* AgBi3 [No. 221]: MACE-MPA-0 (machine-learned potential) formation energy per atom 0.14 eV per atom
* θ-CuGa2: PBE cell volume per atom 16.0 Å^3/atom [lab value: volume = 15.59 Å³/atom (diffraction)]
* rock-salt VO [Fm-3m]: PBEsol a-axis lattice constant 4.191 Å, ρ 6.042 g/cm3, mean nearest-neighbor separation 2.095 Å, shortest bond length from V to its first coordination sphere 2.095 Å, distance from vanadium to the furthest atom in its first coordination sphere 2.095 Å [lab value: a = 4.09 Å (NaCl type, at 1:1 composition, vacancies on both sublattices), density = 5.758 g/cm³ (rock-salt, 287 K)]
* MgAl2 [Fd-3m], +0.75% biaxial strain in the (001) plane: LDA electronic density of states near the Fermi level (within about 0.2 eV) 0.351 states/eV per atom
* NaAgBrI [No. 160]: MACE-MPA-0 (machine-learned potential) formation energy per atom -0.96 eV per atom
* LuPdIn [No. 189], +1% biaxial strain in the (0001) plane: r²SCAN a-axis lattice constant 7.703 Å, length of lattice vector c 3.670 Å, ρ 10.47 g/cm3, mean nearest-neighbor separation 2.847 Å, shortest bond length from In to its first coordination sphere 2.738 Å, distance from indium to the furthest atom in its first coordination sphere 2.873 Å [lab value: unstrained LuPdIn (P-62m): a = 7.62, c = 3.692 Å (room-temperature powder XRD)]
* CdHgSeTe [P3m1], -1.5% uniaxial strain along [0001]: PBEsol average transverse strain 0.456 %
* Mo2Se3Te [No. 156], -1% biaxial strain in the (0001) plane: PBE+D3(BJ) cell volume per atom 20.4 Å^3/atom
* CdI2-type PdTe2: revTPSS cell volume per atom 24.3 Å^3/atom [lab value: volume = 23.90 Å³/atom (113 K, diffraction)]
* NaBr [No. 225], on the lattice of AgBr: HSE06 theoretical minimum vertical band gap 5.536 eV [lab value: unstrained NaBr (Fm-3m): band gap = 7.4 eV]
* InCu3O2 [No. 166], at 10 GPa: PBE electronic density of states near the Fermi level (within about 0.2 eV) 0.135 states/eV per atom
* Hf5ZrN6 [No. 187], -3% biaxial strain in the (0001) plane: PET-MAD-S 1.6 (machine-learned potential) cell volume per atom 11.0 Å^3/atom
* SnSe, sheet: PBEsol theoretical energy band gap 0.61 eV
* HfSiC2 [No. 186]: PET-MAD-S 1.6 (machine-learned potential) elastic tensor component C44 42.29 GPa, Poisson's ratio (Hill) 0.308, isotropic aggregate VP 5.918 km/s, shear sound speed (polycrystalline) 3.117 km/s, θD from the mean sound velocity 440.0 K
* Na2TiWO6 [No. 146]: PET-OMAD-S (machine-learned potential) compression modulus 117 GPa
* Al2AsP [No. 115], -3% uniaxial strain along [001]: PBE cell volume per atom 22.2 Å^3/atom
* InGaTe3 [No. 12]: r²SCAN cell volume per atom 31.9 Å^3/atom
* SnHfS2Se2, 2D form, on the lattice of SnGeS2Se2: RPBE electronic density of states near the Fermi level (within about 0.2 eV) 0.167 states/eV per atom
* IrCo2Ni [No. 156], +1% uniaxial strain along [1-100]: LAK electronic density of states near the Fermi level (within about 0.2 eV) 0.758 states/eV per atom, spin polarization ratio near the Fermi energy -62.19 %, maximum local spin moment 2.085 μ_B
* CuCo7 [No. 123], -1.5% biaxial strain in the (001) plane: r²SCAN electronic density of states near the Fermi level (within about 0.2 eV) 0.685 states/eV per atom, spin polarization ratio near the Fermi energy -63.66 %, maximum local spin moment 1.877 μ_B
* IrRuCl6, 2D form, +2% uniaxial strain along a shortest lattice vector, other dimensions held: PBEsol mean nearest-neighbor separation 2.337 Å, thickness between the outermost atoms 2.592 Å, shortest bond length from Ir to its first coordination sphere 2.336 Å, distance from iridium to the furthest atom in its first coordination sphere 2.338 Å
* TaNiGe2 [I4/mmm]: PBE electronic density of states near the Fermi level (within about 0.2 eV) 0.844 states/eV per atom, mean magnitude of the group velocity on the Fermi surface 2.711 10⁵ m/s
* Li2AgPd [No. 225]: LDA electronic density of states near the Fermi level (within about 0.2 eV) 0.224 states/eV per atom, shear modulus (VRH average) 21.22 GPa, VRH Young's modulus 58.45 GPa, elastic tensor component C11 85.57 GPa, elastic tensor component C12 76.07 GPa, elastic tensor component C44 50.26 GPa
* scheelite NaReO4: PBEsol0 theoretical energy band gap 5.93 eV